First-principles data

Within r2SCAN, BeNa2SnSe4 in I-42m is found to have a cell volume per atom of 26 Å³/atom.

monoclinic La2 P2 Rh3 Ru1 Si2 in C2, No. 5 was studied in PBEsol, where its cell volume per atom equals 17 Å³/atom.

rhombohedral Bi1 Sc2 Se1 in R-3m, No. 166 was studied in PBEsol, where its cell volume per atom equals 23 Å³/atom.

tetragonal Ru1 Ti5 in P4/mmm, No. 123 was studied in PBEsol, where its cell volume per atom equals 16 Å³/atom.

tetragonal Bi1 F1 Se2 Sr1 in P4/nmm, No. 129 was studied in rVV10, where its cell volume per atom equals 26 Å³/atom.

monoclinic Hf3 Se8 Te2 Ti2 in Cm, No. 8 was studied in rVV10, where its cell volume per atom equals 26 Å³/atom.

Within PET-OMAD-S (machine-learned potential), ZrPtGa in P-62m is found to have a cell volume per atom of 17 Å³/atom.

cubic Al1 Co1 Cu1 Mn1 in F-43m, No. 216 was studied in MACE-MPA-0 (machine-learned potential), where its cell volume per atom equals 12 Å³/atom.

Within PBEsol, double perovskite Sr2CuWO6 is found to have a cell volume per atom of 12 Å³/atom. When Sr2CuWO6 (I4/m) is measured, the volume is 12.40 Å³/atom (diffraction).

Within MACE-MPA-0 (machine-learned potential), Pb4STe3 in P-1 is found to have a cell volume per atom of 33 Å³/atom.

FePt5 in P4/mmm was studied in MACE-MPA-0 (machine-learned potential), where its cell volume per atom equals 15 Å³/atom.

Ag2Zn2AlGaSe6 in P1 was studied in PBEsol, where its cell volume per atom equals 24 Å³/atom.